formula  space group  case  functional  remark  result  experimental value
Al2 Ga2 In1 N5  No. 44  -  PET-MAD-S 1.6 (machine-learned potential)  without LO-TO splitting  highest zone-center phonon 767 cm-1  -
Al2 Ni1 Pd1 Ta2  No. 12  -  SevenNet-l3i5 (machine-learned potential)  -  lowest optical phonon at the zone centre (negative if imaginary) -25.72 cm⁻¹  -
beta-lutetium pyrosilicate  -  at 12 GPa  PBE0-1/3  -  volume 11.7 Å³/atom  Lu2Si2O7 (C2/m) at ambient pressure: volume = 12.51 Å³/atom (293 K, diffraction)
Hf1 Se4 Sr2  No. 55  -  RS-DDH+SOC  -  theoretical smallest direct gap 1.970 eV  -
S1 Se1 Sn4 Te2  No. 166  -  r2SCAN  -  lowest optical phonon at the zone centre (negative if imaginary) -64.15 cm⁻¹  -
Br4 Li2 Mg1  No. 65  -  r2SCAN  -  lowest optical phonon at the zone centre (negative if imaginary) 67.32 cm⁻¹  -
Ba6S5  C2/m  -  PBEsol  without LO-TO splitting  highest zone-center phonon 210 cm-1  -
CuAl2-type AgIn$_2$  -  -4.5% biaxial strain in the (110) plane  HSE06  -  density of states within about 0.2 eV of the Fermi level 0.302 states/eV per atom; mean in-plane stress, positive in tension -4.916 GPa  -